Calculated properties

Crystal, Space group, Case, Functional, Remark, Result, lab value
triclinic C6H8O4, P1, -, rVV10, -, V/N 8.7 Å³ per atom, "volume 9.21 Å³/atom (293 K, diffraction)"
rhombohedral RhCdCl6, R-3, -, rSCAN, -, mean density of states in a window of roughly ±0.2 eV centred on EF 0.755 states/eV per atom, -
orthorhombic GaAlS2Se, Cmc2_1, biaxially strained by +0.8% in the (010) plane, PBEsol+D3(BJ), -, hole eff. mass (directional harmonic avg.) 0.833 m₀, -
triclinic Cd2ZnC10N4O8H14Cl4, P-1, -, PBEsol+U, doubtful, CBM effective mass 6.36 m₀, -
rhombohedral In3Ga4N7, R3m, -, PET-OMAD-S (machine-learned potential), -, second-order elastic constant C44 57.48 GPa; Hill-averaged Poisson ratio 0.301; empirical-model Hv 10.54 GPa; aggregate compressional wave velocity VP 6.133 km/s; S-wave velocity of the polycrystalline material 3.272 km/s; θD from elastic constants 461.3 K, -
tetragonal AlIn3P2Sb2, P-4m2, -, DFT-LDA, -, calculated bandgap energy 0.17 eV, -
trigonal SbTeBr, P3m1, cell parameters taken from SbSeBr, r2SCAN meta-GGA, -, median photon energy hν for optical transitions 3.399 eV, -
Hf5C4O, R-3m, "-3% uniaxial strain along [11-20], other dimensions held", HSE12, -, calculated bandgap energy 0.00 eV, -
monoclinic Sn2Hg2Sr, P2_1/m, -, LDA (VWN), -, mean density of states in a window of roughly ±0.2 eV centred on EF 0.236 states/eV per atom, -
triclinic C8H14O4, P1, biaxially strained by -0.5% in the (010) plane, rVV10, -, strain energy 0.045 meV/atom; average of the two in-plane principal stresses (tension taken as positive) -0.155 GPa, -
trigonal Cd5PbS6, P3m1, -, PET-OMat-S (machine-learned potential), -, V/N 27.6 Å³ per atom, -
orthorhombic CoLa2N3, Immm, -, r2SCAN meta-GGA, -, calculated bandgap energy 0.00 eV, -
BaFeSO6, P312, -, mBEEF, doubtful, CBM effective mass 2.89 m₀, -
tetragonal VTa4, I4/m, -, DFT (PBEsol), -, V/N 16.8 Å³ per atom, -
In2S3, Cc, -1.5% uniaxial strain along [010], DFT (PBEsol), -, hole eff. mass (directional harmonic avg.) 0.648 m₀; strain energy 0.455 meV/atom; axial stress under uniaxial loading (tensile positive) -0.361 GPa, -
rhombohedral Zn5Hg2S7, R3m, -, HSE06 hybrid DFT, -, formation energy per atom -0.74 eV/atom, -
orthorhombic NiLi2Sr, Cmcm, -, r2SCAN meta-GGA, -, V/N 22.4 Å³ per atom, -
tetragonal Al4Cu2MoNb, P-4m2, -, DFT (PBEsol), doubtful: it relaxed to a cell whose proportions differ from the given one's by over 8%, V/N 14.4 Å³ per atom, -
C4H12Ag2N4O8Pt, P21/c, at 1.5 GPa, HSE06+D3, -, maximum first-shell H–neighbour separation r_max 1.019 Å; ΔV/V -7.609 %, -
triclinic BiSb3P4Te4, P1, -, r2SCAN+D3(BJ), -, hole eff. mass (directional harmonic avg.) 0.442 m₀; Voigt–Reuss–Hill shear modulus 9.66 GPa; E_VRH 24.35 GPa; Hill-averaged Poisson ratio 0.261, -
rhombohedral Zn2Ga3Y3N2, R-3m, cell parameters taken from Y3Sc3Zn2N2, r2SCAN meta-GGA, -, average nearest-neighbor distance ⟨dNN⟩ 2.235 Å; ⟨d⟩ from the Ga site to its 2 NNs 2.533 Å, -
trigonal CdPb5SeTe5, P3m1, biaxially strained by -2.4% in the (0001) plane, r2SCAN meta-GGA, -, hole eff. mass (directional harmonic avg.) 0.183 m₀; strain energy 8.190 meV/atom; average of the two in-plane principal stresses (tension taken as positive) -1.653 GPa, -
orthorhombic Au3W, Pmmn, -, TPSS, -, mean density of states in a window of roughly ±0.4 eV centred on EF 0.995 states/eV per atom, -
tetragonal Co3Rh2, I4/mmm, -, WC, -, mean density of states in a window of roughly ±0.2 eV centred on EF 1.302 states/eV per atom; near-EF spin polarization -23.98 %; largest atomic spin magnetic moment 1.784 μ_B, -
tetragonal MnLaNP, P4/nmm, biaxially strained by +3% in the (001) plane, r2SCAN meta-GGA, -, net spin moment 0.46 Bohr magnetons per atom, -
Al2Cu, I4/mmm, -, EAM (force field), -, θD from elastic constants 540.8 K, "Al2Cu (I4/mcm): Debye temperature 402 K (single crystal, from elastic constants, pulse-echo-overlap elastic constants at 4.2 K)"
tetragonal SnMg2SiN4, I-4, uniaxially strained by +2% along [001], HSE06@PBE, -, calculated minimum direct energy gap 3.623 eV, -
cubic GeSe2, Pa-3, -, DFT-LDA, doubtful: it includes the strain energy of another functional's geometry, relative energy vs. the P41212 polymorph 84.13 meV/atom, -
RuCo2NiIrAl5, Amm2, -, DFT (PBEsol), -, formation energy per atom -0.70 eV/atom, -
HfPdNiAl, P63mc, -, optPBE-vdW, -, spectral reflectance at 589 nm 43.15 %; index of refraction at 589 nm 3.413; Im(ñ) at 589 nm 2.131; index of refraction at 193 nm 1.545; Im(ñ) at 193 nm 2.090, -
trigonal Ni2Ir7, P-31m, -, PBEsol+DMFT, -, calculated bandgap energy 0.00 eV, -
WPd2NiGe2, P-4m2, -, DFT-LDA, doubtful: it includes the strain energy of another functional's geometry, formation energy per atom -0.08 eV/atom, -